Simulation summary

compound, space group, system, method, remark, result, observed
Sc3Hf2ZrP6, C2/m, -, vdW-DF3-opt2, -, formation energy -1.49 eV per atom, -
Y5Sc3O4, C2, -, HSE12, -, density of states within about 0.4 eV of the Fermi level 0.328 states/eV per atom; energy of mixing from Sc2O and Y2O in the I41/amd structure 48.51 meV/atom, -
InCuAsO4, I-4, fixed AgCuAsO4 cell, MACE-MPA-0 (machine-learned potential), -, lowest optical phonon at the zone centre (negative if imaginary) -68.84 cm⁻¹, -
RbLi5O6, Imm2, -, r2SCAN, -, density 2.651 g/cm³; mean distance to the nearest neighbour 1.766 Å; lattice constant a 4.300 Å; lattice constant b 10.47 Å; lattice constant c 6.016 Å; mean distance from Rb to its 6 nearest neighbours 2.756 Å, -
Cd2ZnSe3, Cmc21, -, PBEsol, -, calculated band gap 0.66 eV, "Cd2ZnSe3 (alloy, P63mc): band gap 1.99 eV (295 K, photoluminescence)"
Ag4TiTe4, I-42m, "(110) biaxial strain, ε∥ = -4.5%, ε⊥ = 0", PBEsol, without LO-TO splitting, highest zone-center phonon 279 cm⁻¹, -
HfZr3Cu2, P4mm, -, r2SCAN, -, resistivity from phonons at 300 K (in the basal plane) 31.56 μΩ cm; resistivity from phonons at 300 K (along c) 46.95 μΩ cm; electron-phonon coupling constant λ 0.374; electrons' mean free path at 300 K 6.059 nm, -
A15 Mo3Ge, Pm-3n, -, PBEsol, -, bulk modulus 259 GPa, -
enargite-type Cu3PS4, -, ε_biax = -1.6% in the (001) plane, r2SCAN, -, "energy relative to the unstrained cell 4.828 meV/atom; mean in-plane stress, positive in tension -2.866 GPa", -
Pd5Sn, R32, -, PBEsol, -, "elastic constant C33 290.3 GPa; elastic constant C44 40.06 GPa; Drude plasma energy (mean over directions) 4.618 eV; Drude plasma energy (in the basal plane) 5.047 eV; Drude plasma energy (along c) 3.608 eV; resistivity times mean free path, ρλ (mean over directions) 10.83 10⁻¹⁶ Ω m²", -
CsHgF, P4/nmm, -, PET-MAD-S 1.6 (machine-learned potential), -, formation energy -1.84 eV per atom, -
Ti2Ru, P-3m1, -, PBEsol+SOC, -, "density of states within about 0.2 eV of the Fermi level 0.992 states/eV per atom; largest spin moment on one atom 0.796 μB; largest orbital moment on one atom, in size 0.019 μB", -
Sc2CF2, R-3m, -, vdW-DF2, -, volume 13.9 Å³ per atom, -
In5As3SO2, Pmm2, "[100] axis strained by +1.6%, remaining dimensions unchanged", PBEsol, -, "energy relative to the unstrained cell 1.854 meV/atom; uniaxial stress, positive in tension 1.412 GPa", -
Ta2Pd, I4/mmm, -, HSE06, -, formation energy -0.29 eV per atom, -
In5GaN6, P31m, -, HSE12+SOC, -, volume 14.6 Å³ per atom, -